With RPBE, we obtain for orthorhombic Cr1 N2 Ta1 (space group Pmm2) a calculated band gap of 0.00 eV.
Calculations on monoclinic Ge2 Ni1 Pd1 (space group P21/m) (+3% biaxial strain in the (001) plane) with SevenNet-l3i5 (machine-learned potential) yield an energy relative to the unstrained cell of 5.430 meV/atom and a mean in-plane stress, positive in tension of 1.949 GPa.
With LDA, we obtain for orthorhombic ordered Ge0.5Si0.5O2 (space group Cmmm) (on the lattice of HfSiO4) a mean distance to the nearest neighbour of 1.888 Å and a mean distance from the Ge site to its 6 nearest neighbours of 1.971 Å.
Calculations on trigonal Mg3 O14 Pb3 Sb2 W1 (space group P321) with GGA-PBE (remark: doubtful) yield a hole mass (harmonic mean over directions) of 2.144 m_e.
With GGA-PBE, we obtain for cubic Co2 Fe1 Pt1 (space group Fm-3m) (on the lattice of FeCo2Ge) a calculated band gap of 0.00 eV.
With HSE06@PBE, we obtain for elpasolite Cs2LiLaCl6 (at 3 GPa) (remark: doubtful: the result may have an error that comes from the set-up or the analysis) a calculated smallest direct gap of 8.450 eV.
Experiment gives GaP (F-43m) a Poisson's ratio of 0.305 (298 K), a Vickers hardness of 9.4 GPa (50 g load), a longitudinal speed of sound of 6.33 km/s and a transverse speed of sound of 3.75 km/s. With GGA-PBE, we obtain for wurtzite GaP (space group P63mc) an elastic constant C33 of 173.8 GPa, an elastic constant C44 of 41.29 GPa, a Poisson's ratio (Hill average) of 0.231, a Vickers hardness (empirical estimate) of 7.576 GPa, a longitudinal speed of sound in a polycrystal of 5.984 km/s and a transverse speed of sound in a polycrystal of 3.540 km/s.
Calculations on orthorhombic Hg2 Pb1 Te4 Zn1 (space group Pmm2) with GGA-PBEsol (remark: doubtful: the gap is so narrow that the bands may be crossed or inverted) yield a calculated smallest direct gap of 0.620 eV.
With B3LYP, we obtain for tetragonal O6 Pb2 Sn1 Ti1 (space group P4mm) a calculated smallest direct gap of 3.859 eV.
Experiment gives Hf1 O3 Pb1 (perovskite, Pbam) a band gap of 3.4 eV (optical measurement). With HSE06@PBE, we obtain for tetragonal Hf1 O3 Pb1 (space group I4/m) a calculated band gap of 3.39 eV.
With GGA-PBE, we obtain for orthorhombic ordered W0.5Mo0.5N (space group Pnnm) (+1.6% biaxial strain in the (001) plane) a density of states within about 0.2 eV of the Fermi level of 0.474 states/eV per atom and a mean in-plane stress, positive in tension of 11.24 GPa.
Calculations on trigonal La1 Lu1 O3 (space group P-3m1) with MACE-MPA-0 (machine-learned potential) yield a volume of 14.6 Å³ per atom.
Calculations on an atomically thin sheet of Al1 Cl3 (+2% biaxial strain in its plane) with PET-OMat-S (machine-learned potential) yield an energy relative to the unstrained cell of 5.020 meV/atom and a mean in-plane stress, positive in tension of 0.984 N/m.
Calculations on tetragonal ordered Sr0.5Ca0.5TiO3 (space group I-42m) (-0.5% uniaxial strain along [110]) with r²SCAN yield a mean transverse strain of 0.102 %.
With r²SCAN, we obtain for trigonal Bi2 Sb1 Te3 (space group P-3m1) (-2.4% biaxial strain in the (0001) plane) an energy relative to the unstrained cell of 1.391 meV/atom and a mean in-plane stress, positive in tension of -0.044 GPa.
With PBE+D3(BJ), we obtain for Ga2Al2Se3S (space group P3m1) (at 1.5 GPa) a change in volume of -4.267 %.
With GGA-PBEsol, we obtain for tetragonal ordered Hf0.5Ti0.5SiO4 (space group I-4m2) an energy of formation of -3.09 eV per atom.
Experiment gives unstrained Co1 Fe1 Mn1 Ni1 (fcc, Fm-3m) a saturation moment per atom of 0.19 μB (as-cast, not at 0 K). With GGA-PBEsol, we obtain for orthorhombic Co1 Fe1 Mn1 Ni1 (space group Pmmm) (on the lattice of FeCoPtNi) (remark: doubtful) a net moment of 1.87 μB per atom.
Calculations on orthorhombic Hf2 Nb1 O8 Zr1 (space group Amm2) with SevenNet-l3i5 (machine-learned potential) yield an energy of formation of -3.13 eV per atom.
With MACE-MPA-0 (machine-learned potential), we obtain for rutile-type IrO2 (+1.5% biaxial strain in the (001) plane, other dimensions held) an energy relative to the unstrained cell of 8.034 meV/atom and a mean in-plane stress, positive in tension of 7.466 GPa.
Calculations on orthorhombic ordered In0.5Ga0.5Se0.25Te0.75 (space group Fmm2) (+1.5% biaxial strain in the (100) plane) with r²SCAN yield a lattice constant a of 7.028 Å, a lattice constant b of 11.93 Å, a lattice constant c of 11.81 Å, a density of 5.575 g/cm³, a mean distance to the nearest neighbour of 2.852 Å and a shortest distance from In to its first shell of neighbours of 2.607 Å.
Calculations on rhombohedral Cl1 In1 Li1 P1 (space group R3m) (at 2 GPa) with PBE+D3 yield a volume of 21.3 Å³ per atom.
Calculations on orthorhombic La1 O7 Sn2 V1 (space group Cmme) with PBE+U yield a lattice constant a of 7.790 Å, a lattice constant b of 14.60 Å and a lattice constant c of 5.202 Å.
Calculations on cubic Co3 La1 O12 Rh4 (space group Im-3) with PBE+U yield a volume of 10.6 Å³ per atom.
With HSE, we obtain for Cd6S3SeTe2 (space group P3m1) (+3% biaxial strain in the (11-20) plane) a calculated smallest direct gap of 0.523 eV.
With GGA-PBEsol, we obtain for cubic Br1 Na1 O6 Sr2 (space group Fm-3m) (on the lattice of NaSr2O6I) (remark: doubtful) a hole mass (harmonic mean over directions) of 1.528 m_e.
With MACE-MPA-0 (machine-learned potential), we obtain for rhombohedral In3 O6 Sc1 (space group R3) a bulk modulus of 156 GPa.
With GFN1-xTB (tight binding), we obtain for rhombohedral ordered Sn0.2Ge0.1Si0.7 (space group R3m) a volume of 24.0 Å³ per atom.
With GGA-PBEsol, we obtain for tetragonal Al4 Co1 (space group I4/m) (+1.6% uniaxial strain along [001]) a mean transverse strain of -0.458 %.
When LiLa2RuO6 (P21/c) is measured, the volume is 12.20 Å³/atom (diffraction). With GGA-PBE, we obtain for LiLa2RuO6 (space group P21/c) a volume of 12.7 Å³ per atom.
Calculations on monoclinic ordered Mg0.25Cd0.25Zn0.5O (space group Cm) with PW91 yield a volume of 13.4 Å³ per atom.
Calculations on trigonal Se with PW91 yield a lowest optical phonon at the zone centre (negative if imaginary) of 93.76 cm⁻¹.